Computed values

V2WO8 [P1], Cm order with 50% unlike pairs; DFT (r2SCAN); a-axis lattice constant: 3.681 angstrom; lattice constant b: 3.907 angstrom; unit cell dimension c: 10.03 angstrom; calculated density: 4.844 g/cc; average nearest-neighbour interatomic distance: 1.723 angstrom
Pt2Sn3 [P21/m], -1.5% biaxial strain in the (010) plane; DFT (r2SCAN); a-axis lattice constant: 6.492 angstrom; lattice constant b: 4.042 angstrom; unit cell dimension c: 8.660 angstrom; calculated density: 10.94 g/cc; average nearest-neighbour interatomic distance: 2.666 angstrom; shortest Pt–neighbor distance in the first coordination shell: 2.654 angstrom
HgN6 (mercury nitride) [P2_1/c], -0.75% biaxial strain in the (100) plane; rev-vdW-DF2; a-axis lattice constant: 3.852 angstrom; lattice constant b: 16.37 angstrom; unit cell dimension c: 7.886 angstrom; calculated density: 4.042 g/cc; average nearest-neighbour interatomic distance: 1.307 angstrom; shortest N–neighbor distance in the first coordination shell: 1.153 angstrom
intermetallic Y3Pd2Al [P4/mmm]; DFT (r2SCAN); a-axis lattice constant: 3.515 angstrom; unit cell dimension c: 10.80 angstrom; calculated density: 6.303 g/cc; average nearest-neighbour interatomic distance: 3.037 angstrom
NbMoCo10 [R-3]; DFT-PBEsol; a-axis lattice constant: 4.366 angstrom; unit cell dimension c: 24.46 angstrom; calculated density: 9.601 g/cc; average nearest-neighbour interatomic distance: 2.452 angstrom
In4SiS4 [Cc], +1% uniaxial strain along [010]; DFT-PBEsol; a-axis lattice constant: 13.66 angstrom; lattice constant b: 10.95 angstrom; unit cell dimension c: 6.538 angstrom; calculated density: 4.645 g/cc; average nearest-neighbour interatomic distance: 2.439 angstrom; shortest In–neighbor distance in the first coordination shell: 2.731 angstrom
intermetallic ZrAu2Al [P6_3/mmc], -0.8% biaxial strain in the (0001) plane; DFT (r2SCAN); a-axis lattice constant: 4.386 angstrom; unit cell dimension c: 8.801 angstrom; calculated density: 11.60 g/cc; average nearest-neighbour interatomic distance: 2.714 angstrom; shortest Zr–neighbor distance in the first coordination shell: 2.899 angstrom; d_max from Zr to its first coordination shell: 2.989 angstrom
Ta2GaC (tantalum gallium carbide) [P6_3/mmc], at 15 GPa; DFT (r2SCAN); a-axis lattice constant: 3.040 angstrom; unit cell dimension c: 13.30 angstrom; calculated density: 13.84 g/cc; average nearest-neighbour interatomic distance: 2.292 angstrom; ⟨dNN⟩ (Ga site, 12-fold coordination): 2.885 angstrom; vs measured: Ta2GaC (MAX phase, P63/mmc) at ambient pressure: a = 3.1, c = 13.57 Å; Ta2GaC (P63/mmc) at ambient pressure: density 13.05 g/cm³ (theoretical density from lattice parameters)
Cr2FeGaN (chromium iron gallium nitride) [P4/mmm]; DFT (r2SCAN); a-axis lattice constant: 3.976 angstrom; unit cell dimension c: 3.748 angstrom; calculated density: 6.825 g/cc; average nearest-neighbour interatomic distance: 2.091 angstrom
Ta16AgAu [C2/m]; DFT (r2SCAN); a-axis lattice constant: 10.28 angstrom; lattice constant b: 9.683 angstrom; unit cell dimension c: 6.876 angstrom; calculated density: 16.48 g/cc; average nearest-neighbour interatomic distance: 2.836 angstrom; ∠(a, c) of the conventional cell: 109.6 degrees
InGe2Te3 [Immm], +1.5% biaxial strain in the (001) plane; DFT (r2SCAN); a-axis lattice constant: 4.352 angstrom; lattice constant b: 6.097 angstrom; unit cell dimension c: 12.82 angstrom; calculated density: 6.276 g/cc; average nearest-neighbour interatomic distance: 3.006 angstrom; shortest Ge–neighbor distance in the first coordination shell: 2.984 angstrom
EuFCl [P4/nmm]; DFT-PBEsol; a-axis lattice constant: 4.010 angstrom; unit cell dimension c: 6.903 angstrom; calculated density: 6.176 g/cc; average nearest-neighbour interatomic distance: 2.646 angstrom; shortest Cl–neighbor distance in the first coordination shell: 2.996 angstrom; d_max from Cl to its first coordination shell: 3.458 angstrom; vs measured: a = 4.118 Å (PbFCl type)
Nb2VN3 [Cm], -1.2% uniaxial strain along [100]; DFT (r2SCAN); a-axis lattice constant: 11.86 angstrom; lattice constant b: 2.922 angstrom; unit cell dimension c: 7.429 angstrom; calculated density: 7.769 g/cc; average nearest-neighbour interatomic distance: 2.121 angstrom; shortest N–neighbor distance in the first coordination shell: 2.078 angstrom
K2N2Cl [C2/m]; DFT (r2SCAN); a-axis lattice constant: 7.489 angstrom; lattice constant b: 4.228 angstrom; unit cell dimension c: 8.015 angstrom; calculated density: 2.010 g/cc; average nearest-neighbour interatomic distance: 2.186 angstrom; ∠(a, c) of the conventional cell: 112.7 degrees
intermetallic Zr9Pd11 [I4/m]; DFT (r2SCAN); a-axis lattice constant: 10.40 angstrom; unit cell dimension c: 6.817 angstrom; calculated density: 8.974 g/cc; average nearest-neighbour interatomic distance: 2.771 angstrom; shortest Pd–neighbor distance in the first coordination shell: 2.737 angstrom; d_max from Pd to its first coordination shell: 3.409 angstrom; vs measured: a = 10.31, c = 6.94 Å
CuAgO3 [C2]; DFT (r2SCAN); a-axis lattice constant: 10.03 angstrom; lattice constant b: 3.599 angstrom; unit cell dimension c: 7.836 angstrom; calculated density: 6.499 g/cc; average nearest-neighbour interatomic distance: 1.873 angstrom; ∠(a, c) of the conventional cell: 127.6 degrees
Cu2InAlO4 [P2/m], at 3 GPa; DFT-PBEsol; a-axis lattice constant: 5.368 angstrom; lattice constant b: 3.031 angstrom; unit cell dimension c: 5.950 angstrom; calculated density: 5.997 g/cc; average nearest-neighbour interatomic distance: 1.875 angstrom; shortest O–neighbor distance in the first coordination shell: 1.821 angstrom
ordered Ge0.5Si0.5O2 [Cm], Cm order with 75% unlike pairs; DFT (r2SCAN); a-axis lattice constant: 9.797 angstrom; lattice constant b: 10.40 angstrom; unit cell dimension c: 5.083 angstrom; calculated density: 2.461 g/cc; average nearest-neighbour interatomic distance: 1.644 angstrom
Pb2ZrTiO6 (lead zirconium titanium oxide) [Fm-3m]; DFT (r2SCAN); a-axis lattice constant: 8.093 angstrom; calculated density: 8.139 g/cc; average nearest-neighbour interatomic distance: 2.154 angstrom
Xe [P63/mmc]; HSE06+D3; a-axis lattice constant: 4.671 angstrom; unit cell dimension c: 7.636 angstrom; calculated density: 3.022 g/cc; average nearest-neighbour interatomic distance: 4.671 angstrom; shortest Xe–neighbor distance in the first coordination shell: 4.671 angstrom; d_max from Xe to its first coordination shell: 4.674 angstrom; vs measured: Xe (P63/mmc): a = 4.34 Å (film, 26 K); Xe (fcc, Fm-3m): density 3.784 g/cm³ (4 K)
wurtzite InAs [P63mc], +1% uniaxial strain along [0001]; DFT (r2SCAN); a-axis lattice constant: 4.302 angstrom; unit cell dimension c: 7.154 angstrom; calculated density: 5.496 g/cc; average nearest-neighbour interatomic distance: 2.646 angstrom; shortest As–neighbor distance in the first coordination shell: 2.646 angstrom; d_max from As to its first coordination shell: 2.666 angstrom; vs measured: unstrained InAs (F-43m): density 5.66 g/cm³ (300 K); unstrained InAs (wurtzite, P63mc): a = 4.274 Å
Al2Ga3P4As [R3m], +1.5% biaxial strain in the (0001) plane; hybrid DFT (HSE06); a-axis lattice constant: 3.952 angstrom; unit cell dimension c: 47.38 angstrom; calculated density: 3.591 g/cc; average nearest-neighbour interatomic distance: 2.380 angstrom; shortest Ga–neighbor distance in the first coordination shell: 2.370 angstrom; d_max from Ga to its first coordination shell: 2.456 angstrom
C2H2Cl4 [P2_1/c], at 0.5 GPa; r2SCAN+D3(BJ); a-axis lattice constant: 8.681 angstrom; lattice constant b: 10.36 angstrom; unit cell dimension c: 12.11 angstrom; calculated density: 2.048 g/cc; average nearest-neighbour interatomic distance: 1.431 angstrom; shortest C–neighbor distance in the first coordination shell: 1.088 angstrom
Y2Si2O7 [P21/m], +0.5% biaxial strain in the (010) plane; DFT (r2SCAN); a-axis lattice constant: 5.067 angstrom; lattice constant b: 8.041 angstrom; unit cell dimension c: 7.380 angstrom; calculated density: 4.039 g/cc; average nearest-neighbour interatomic distance: 1.727 angstrom; shortest O–neighbor distance in the first coordination shell: 1.608 angstrom; vs measured: Y2Si2O7 (P21/m): a = 5.036, b = 8.065, c = 7.327 Å (single crystal, single-crystal X-ray diffraction, on the paper's own axes); unstrained Y2Si2O7 (phase not stated): density 4.06 g/cm³
In2Ga3AlAs6 (indium gallium aluminum arsenide) [C222], +3% biaxial strain in the (001) plane; hybrid DFT (HSE06); a-axis lattice constant: 5.982 angstrom; lattice constant b: 17.95 angstrom; unit cell dimension c: 5.663 angstrom; calculated density: 4.998 g/cc; average nearest-neighbour interatomic distance: 2.519 angstrom; shortest Al–neighbor distance in the first coordination shell: 2.489 angstrom
intermetallic LaPdZn [Pnma], -1% uniaxial strain along [001]; DFT (r2SCAN); a-axis lattice constant: 7.194 angstrom; lattice constant b: 4.465 angstrom; unit cell dimension c: 8.033 angstrom; calculated density: 7.999 g/cc; average nearest-neighbour interatomic distance: 2.780 angstrom; shortest Zn–neighbor distance in the first coordination shell: 2.689 angstrom
SnTe2 (tin telluride) [P6_3mc], -3% biaxial strain in the (0001) plane; r2SCAN+rVV10; a-axis lattice constant: 4.033 angstrom; unit cell dimension c: 13.50 angstrom; calculated density: 6.533 g/cc; average nearest-neighbour interatomic distance: 2.938 angstrom; shortest Sn–neighbor distance in the first coordination shell: 2.936 angstrom; d_max from Sn to its first coordination shell: 2.941 angstrom
Nb2TiMo [P4/mmm], -0.5% uniaxial strain along [001]; DFT (r2SCAN); a-axis lattice constant: 3.218 angstrom; unit cell dimension c: 6.594 angstrom; calculated density: 8.014 g/cc; average nearest-neighbour interatomic distance: 2.786 angstrom; shortest Ti–neighbor distance in the first coordination shell: 2.861 angstrom; d_max from Ti to its first coordination shell: 3.297 angstrom
URbO3Cl [P2_1/m], +3% uniaxial strain along [100]; DFT (r2SCAN); a-axis lattice constant: 7.624 angstrom; lattice constant b: 4.104 angstrom; calculated density: 5.224 g/cc; average nearest-neighbour interatomic distance: 2.259 angstrom; shortest Rb–neighbor distance in the first coordination shell: 2.912 angstrom; d_max from Rb to its first coordination shell: 3.704 angstrom; vs measured: URbO3Cl (P21/m): a = 7.36, b = 4.113, c = 8.556 Å (single crystal, 296 K, single-crystal X-ray diffraction, on the paper's own axes)
W5Al2C3 (tungsten aluminum carbide) [R-3m], at 10 GPa; DFT (r2SCAN); a-axis lattice constant: 2.982 angstrom; unit cell dimension c: 47.94 angstrom; calculated density: 13.62 g/cc; average nearest-neighbour interatomic distance: 2.230 angstrom; shortest W–neighbor distance in the first coordination shell: 2.088 angstrom; d_max from W to its first coordination shell: 2.162 angstrom
GeIn2Te4 [I-4]; hybrid DFT (HSE06); a-axis lattice constant: 6.510 angstrom; unit cell dimension c: 12.41 angstrom; calculated density: 5.131 g/cc; average nearest-neighbour interatomic distance: 2.829 angstrom
intermetallic Co4Cu3 [I4/mmm]; DFT-PBEsol; a-axis lattice constant: 2.503 angstrom; unit cell dimension c: 24.17 angstrom; calculated density: 9.350 g/cc; average nearest-neighbour interatomic distance: 2.426 angstrom; shortest Cu–neighbor distance in the first coordination shell: 2.503 angstrom; d_max from Cu to its first coordination shell: 2.519 angstrom